Calculated properties

We ran DFT (r2SCAN) on La₂ZnIn in #25 and found that its volume is 28.1 Å³/atom. When wurtzite gallium phosphide in #186 is calculated with DFT-PBEsol, the volume is 20.1 Å³/atom. As measured, GaP (F-43m) has a volume of 20.24 Å³/atom (diffraction). When TiNi2Pt2 in C2/m is calculated with DFT-PBEsol, the volume is 13.2 Å³/atom. We ran hybrid DFT (HSE06) on Co2Pt8ZnCd in I4/mmm and found that its volume is 15.0 Å³/atom. We ran vdW-DF3-opt1 on Ti6Nb2MoNi3 in Cmmm and found that its volume is 14.7 Å³/atom. When BaSr₃Zn₂ in #99 (ε_[001] = -1%, uniaxial) is calculated with PBEsol+D3(BJ), the volume is 33.9 Å³/atom. We ran DFT (r2SCAN) on Ca₃SeC₃ in #187 (ε_[0001] = -0.75%, uniaxial) and found that its volume is 18.9 Å³/atom. When Ti₂Pt in #12 is calculated with hybrid DFT (HSE06), the volume is 15.7 Å³/atom. We ran DFT-PBEsol on Zr3TiAu4Al4 in C2/m and found that its volume is 17.4 Å³/atom. We ran DFT (LDA) on PoGa₂Te₄ in #87 and found that its volume is 30.6 Å³/atom. When FeIn in #191 is calculated with AM05, the volume is 17.4 Å³/atom. We ran HSE06+D3(BJ) on AlOCl (aluminum oxychloride) in #59 and found that its volume is 14.4 Å³/atom. As measured, it has a volume of 16.71 Å³/atom (diffraction). We ran DFT-PBEsol on Fr2NbOF5 in I4mm and found that its volume is 22.5 Å³/atom. We ran DFT (LDA) on Hf₃ZrO₈ in #115 ((100) plane strained biaxially by -2.25%) and found that its volume is 10.4 Å³/atom. We ran DFT-PBEsol on Fr₄BiAsP₄ in #42 and found that its volume is 39.6 Å³/atom. When Be2STe in I-42d (+2.4% biaxial strain in the (001) plane) is calculated with DFT (r2SCAN), the volume is 18.7 Å³/atom. We ran DFT-PBEsol on CdPb2SnTe4 in P2/m and found that its volume is 31.1 Å³/atom. We ran DFT (LDA) on TiTa₄ in #166 and found that its volume is 17.0 Å³/atom. When PrPt₅ in #191 is calculated with MACE-MPA-0 (machine-learned potential), the volume is 18.9 Å³/atom. In experiments on PrPt5 (P6/mmm), the volume is 18.10 Å³/atom (diffraction). We ran DFT-PBEsol on SnSi₅N₈ in #6 and found that its volume is 11.3 Å³/atom. When AuGaSn in #216 is calculated with vdW-DF3-opt1, the volume is 22.2 Å³/atom. When YAl₂Ga₂N₅ in #160 is calculated with SevenNet-l3i5 (machine-learned potential), the volume is 12.5 Å³/atom. We ran DFT-PBEsol on MgTa₂C in #166 and found that its volume is 15.5 Å³/atom. We ran hybrid DFT (HSE06) on CaCu₄P₂ in #166 ((0001) plane strained biaxially by -0.5%) and found that its volume is 15.0 Å³/atom. When Ta₂TiC₃ in #129 is calculated with DFT (r2SCAN), the volume is 10.8 Å³/atom. When La3PS2 in C2/m is calculated with r2SCAN+D4, the volume is 26.1 Å³/atom. We ran DFT-PBEsol on AuNi in #221 and found that its volume is 13.6 Å³/atom. We ran DFT (r2SCAN) on NiSn₂ in #140 and found that its volume is 18.8 Å³/atom. When TaMoRu₃Rh₃ in #187 is calculated with OFR2, the volume is 14.1 Å³/atom. When Cu₂GeTe₃ (copper germanium telluride) in #44 (ε_[001] = -2.25%, uniaxial) is calculated with DFT (r2SCAN), the volume is 26.7 Å³/atom. When Al₂PtPd in #123 is calculated with DFT (LDA), the volume is 13.9 Å³/atom. We ran BEEF-vdW on gamma-GaSe in R3m (-0.8% uniaxial strain along [11-20]) and found that its volume is 27.2 Å³/atom. In the lab, unstrained GaSe (P63/mmc) shows a volume of 24.13 Å³/atom (diffraction).